First-principles data

Calculations on magnesium gallate (MgGa₂O₄) (space group Cmcm, No. 63) with r2SCAN meta-GGA (remark: without LO-TO splitting) yield a highest zone-center phonon frequency of 720 cm⁻¹. Experiment gives MgGa2O4 (alloy, Fd-3m) a highest zone-centre phonon of 744 cm⁻¹ (Raman).

With r²SCAN+rVV10, we obtain for tin(II) chloride (SnCl₂) (space group C2/m, No. 12) (ε_biax = +1.2% in the (100) plane) (remark: without LO-TO splitting) a highest zone-center phonon frequency of 242 cm⁻¹.

With DFT (PBEsol), we obtain for In₆P₃As₂Sb (space group Pmm2, No. 25) (remark: without LO-TO splitting) a highest zone-center phonon frequency of 306 cm⁻¹.

With rVV10, we obtain for GeSbTe₃ (space group P2₁/m, No. 11) (remark: without LO-TO splitting) a highest zone-center phonon frequency of 168 cm⁻¹.

With PET-OMat-S (machine-learned potential), we obtain for CdHgZnTe₃ (space group Pmm2, No. 25) (remark: without LO-TO splitting) a highest zone-center phonon frequency of 169 cm⁻¹.

Calculations on Mg₃Cu₂In (space group P4/mmm, No. 123) (+1.5% (001) biaxial strain, out-of-plane dimension fixed) with HSE06 hybrid DFT (remark: doubtful: this method may have relaxed the cell to another structure than the given one; without LO-TO splitting) yield a highest zone-center phonon frequency of 255 cm⁻¹.

Calculations on Pb2Sn2S3Te (space group Amm2) with r²SCAN+rVV10 (remark: without LO-TO splitting) yield a highest zone-center phonon frequency of 269 cm⁻¹.

Calculations on scandium niobate (ScNbO₄) (space group C2/m, No. 12) with DFT (PBEsol) (remark: without LO-TO splitting) yield a highest zone-center phonon frequency of 854 cm⁻¹.

With DFT (PBEsol), we obtain for Li₂AgAuZrS₄ (space group I222, No. 23) (remark: without LO-TO splitting) a highest zone-center phonon frequency of 400 cm⁻¹.

Calculations on ordered Sn₀.₂Ge₀.₈S₀.₂Se₀.₈ (space group R3m, No. 160) (-2% uniaxial deformation along [0001]) with r2SCAN meta-GGA (remark: without LO-TO splitting) yield a highest zone-center phonon frequency of 252 cm⁻¹.

Calculations on Rh₄Ga₃Ge (space group P4/mmm, No. 123) with SevenNet-l3i5 (machine-learned potential) (remark: without LO-TO splitting) yield a highest zone-center phonon frequency of 210 cm⁻¹.

Calculations on NiPdAu₂Sb₈ (space group I4/mmm, No. 139) with DFT (PBEsol) (remark: without LO-TO splitting) yield a highest zone-center phonon frequency of 148 cm⁻¹.

Calculations on Mg₄ZnCdS₆ (space group C2/m, No. 12) (at 10 GPa) with DFT (PBEsol) (remark: without LO-TO splitting) yield a highest zone-center phonon frequency of 414 cm⁻¹.

With HSE06+D3(BJ), we obtain for K₂ThBr₆ (space group P3̄1m, No. 162) (uniaxially strained by +2% along [112̄0], zero transverse strain) (remark: without LO-TO splitting) a highest zone-center phonon frequency of 180 cm⁻¹.

With r2SCAN meta-GGA, we obtain for MgCdPd₃Si (space group R3m, No. 160) (remark: without LO-TO splitting) a highest zone-center phonon frequency of 352 cm⁻¹.

Calculations on ordered In₀.₂₅Ga₀.₇₅Sb₀.₅As₀.₅ (space group Amm2, No. 38) with r2SCAN meta-GGA (remark: without LO-TO splitting) yield a highest zone-center phonon frequency of 233 cm⁻¹.